formula  space group  case  functional  remark  result  experiment
Zr2MoAu  P4/mmm  -  PBEsol  without LO-TO splitting  maximum zone-center phonon frequency (no LO-TO splitting) 235 cm⁻¹  -
ZrTi2Mo  P4/mmm  -  HSE06  -  density of states within about 0.2 eV of the Fermi energy 1.097 states/eV per atom; avg. Fermi velocity vF 3.932 10⁵ m/s  -
Mn2Co2Ni5  C2/m  -  MACE-MPA-0 (machine-learned potential)  -  lowest q = 0 optical phonon frequency ν_opt (minus sign if imaginary) 148.3 cm⁻¹  -
FeNi4Cu3  P4/mmm  -  MACE-MPA-0 (machine-learned potential)  -  lowest q = 0 optical phonon frequency ν_opt (minus sign if imaginary) 77.18 cm⁻¹  -
CuNiAl12  R-3  -  BEEF-vdW  -  theoretical bandgap energy 0.0 eV  -
Sr2LaTaO6  R-3  -  PBEsol  -  E_form -3.1 eV/atom  -
Pb4Hg4Se2Te3S3  Pm  -  r²SCAN  -  mean atomic volume 29 Å3/atom  -
WPtCu  I4mm  -  AM05  -  theoretical bandgap energy 0.0 eV  -
BeZn2Se2Te  P3m1  -  LDA  doubtful: it includes the strain energy of another functional's geometry  E_form -0.6 eV/atom  -
ordered Mg0.5Cd0.5Te  Pmc2_1  -  PBEsol  -  mean atomic volume 34 Å3/atom  -
Pb2OF2  P42/nmc  -  LDA  doubtful  directionally averaged hole effective mass (harmonic mean) 2.970 m₀  -
TiAgGe2  P4/nmm  -  HSE03  -  lowest q = 0 optical phonon frequency ν_opt (minus sign if imaginary) 48.71 cm⁻¹  -
orthorhombic AgCNS  -  -  LDA  -  theoretical minimum direct band gap 2.088 eV  -
cesium tetrafluoromanganate(II)  I4/mmm  -  r²SCAN  -  Hill shear modulus 15.69 GPa; E_VRH 41.36 GPa; maximum local spin moment 4.380 Bohr magnetons; ν_VRH 0.318; vL (polycrystal) 3.502 km s⁻¹; transverse sound velocity vt of the polycrystalline aggregate 1.810 km s⁻¹  -
D022 VPt3  -  -3% [001] uniaxial strain  r²SCAN  -  lattice constant a 3.907 Å; unit cell dimension c 7.674 Å; ρ 18.04 g/cm^3; avg. NN distance rNN 2.738 Å; minimum first-shell distance around Pt 2.738 Å; longest Pt bond length in the first coordination shell 2.762 Å  unstrained VPt3 (I4/mmm): a = 3.861, c = 7.824 Å (diffraction)
Pb2CdSnS4  Pmm2  -  PBEsol  -  mean atomic volume 24 Å3/atom  -